DFT results

1. Sc2Te3 (space group R-3, No. 148): r2SCAN+rVV10 net spin moment 0.00 μ_B/atom
2. SrLaCu2O4 (space group Pmma, No. 51): HSE06 hybrid DFT maximum on-site magnetic moment 0.67 μ_B, saturation magnetic polarisation J_s 0.00 T, energy advantage of parallel spin alignment over the best alternative arrangement -201 meV per magnetic atom
3. orthorhombic Mn2B (space group Fddd, No. 70), (111) surface: r2SCAN meta-GGA surface energy σ 2.70 J/m2
4. Ba2Rh5B4 (space group Fmmm, No. 69): r2SCAN meta-GGA bulk modulus K 148 GPa
5. CoMoF7 (space group P21/c, No. 14): r2SCAN+U+rVV10 mass per unit volume 3.95 g/cm³, ΔE vs. competing phases 32 meV/atom
6. Hf3ZrCrFeAl6 (space group R3m, No. 160): r2SCAN meta-GGA bulk modulus K 125 GPa
7. ScGeBO5 (space group P63/mmc): r2SCAN meta-GGA cell volume per atom 10.9 Å^3/atom
8. K2Si2O5·3H2O (space group P1, No. 1), non-spin-polarized: r2SCAN+rVV10 computed E_gap 5.20 eV
9. Sc3In (space group Pm-3m): r2SCAN meta-GGA maximum on-site magnetic moment 0.48 μ_B, saturation magnetic polarisation J_s 0.24 T, Fermi-level spin polarization magnitude 72 %, energy advantage of parallel spin alignment over the best alternative arrangement 11 meV per magnetic atom; vs experimental value: Sc3In (P63/mmc): ordered moment = 0.066 μB (for Sc, magnetisation), saturation moment per atom = 0.038 μB (approximate)
10. ZrRu2O7 (space group P21): r2SCAN+rVV10 maximum on-site magnetic moment 1.08 μ_B, saturation magnetic polarisation J_s 0.00 T
11. Zn3MoO5 (space group P3, No. 143): r2SCAN meta-GGA (remark: the magnetic order is undecided) maximum on-site magnetic moment 1.28 μ_B, saturation magnetic polarisation J_s 0.00 T
12. Ca2AlAsO6 (space group P21/c, No. 14): HSEsol net spin moment 0.00 μ_B/atom